Calculated properties

HSE06 gives an In substitutional on Ga (4-fold site) in Ca2Ag4ZnGa3 (space group C222) (on 1 of 9 sublattice sites) (remark: doubtful: it includes the strain energy of another functional's geometry) a substitution energy E_sub of -0.1 eV.
r2SCAN predicts that a neutral Te interstitial in BaMo6Te8 (space group R-3) (30-atom cell, from the pure elements) has a formation energy of 2.0 eV.
PBEsol predicts that a (001)-oriented beta-LiSn surface (space group I4_1/amd) (10.7 Å thick) has a workfunction of 3.9 eV.
r²SCAN-L predicts that Y4Hf2ZrO12 (space group P1) (remark: doubtful: it includes the strain energy of another functional's geometry) has a formation energy from the elements of -3.8 eV per atom.
r²SCAN+D3(BJ)-ATM predicts that a (11-20)-oriented Zr3C surface (space group R-3m) (9.7 Å thick) has a γ_surf of 2.3 J/m^2.
optB88-vdW predicts that neutral interstitial Cd in CdSb2 (space group I4_122) (in the cadmium-rich limit, using a cell of 24 atoms) (remark: doubtful: it includes the strain energy of another functional's geometry) has a formation energy of 0.6 eV.
r²SCAN+SOC predicts that a (001)-oriented HfPd2Au6 surface (space group C2/m) (12.3 Å thick) (remark: doubtful: it includes the strain energy of another functional's geometry) has a γ_surf of 1.2 J/m^2.
vdW-DF-cx gives AlInN2 (space group Cmmm) a ΘD (elastic) of 475.2 K.
r²SCAN+D3(BJ)-ATM gives a neutral As vacancy defect (9-fold site) in K3NaCu2As2 (space group Pm) (32-atom supercell) a total spin magnetic moment of the cell of 1 Bohr magnetons and a maximum local spin moment of 0.065 Bohr magnetons.
TM predicts that Sr2Ag2In (space group C2/c) has an electronic density of states near the Fermi level (within about 0.2 eV) of 0.631 states/eV per atom.
PBEsol+SOC gives a Ru substitutional on Fe (site 8 of 8) in Fe8Co5Ni3 (space group P4mm) (12.5% Ru doping) an electronic density of states near the Fermi level (within about 0.4 eV) of 1.200 states/eV per atom, a total spin magnetic moment of the cell of 30.73 Bohr magnetons, a maximum local spin moment of 2.797 Bohr magnetons and a maximum magnitude of the site-projected orbital moment of 0.070 Bohr magnetons.
r²SCAN+D3(BJ)-ATM gives Ti3CS (space group Cmcm) an electronic density of states near the Fermi level (within about 0.4 eV) of 0.431 states/eV per atom.
Stillinger-Weber (force field) gives wurtzite ZnS (space group P63mc) a cell volume per atom of 20 Å^3/atom. When ZnS (P63mc) is measured, the volume is 19.81 Å³/atom (diffraction).
r²SCAN-L predicts that Cd substituting for Mg (site 1 of 3) in Mg3Zr2Ga3 (space group Pmmm) (1 in 12) has an electronic density of states near the Fermi level (within about 0.4 eV) of 0.343 states/eV per atom.
LDA gives a Cd substitutional on Ga (site 7 of 7) in Ga7AlN5As3 (space group P1) (on 1 of 14 sublattice sites) an electronic density of states near the Fermi level (within about 0.4 eV) of 0.081 states/eV per atom.
HSE06 gives a (010)-oriented TiNbMo4 surface (space group Cmmm) (14.3 Å thick) (remark: doubtful: it includes the strain energy of another functional's geometry) a γ_surf of 4.3 J/m^2.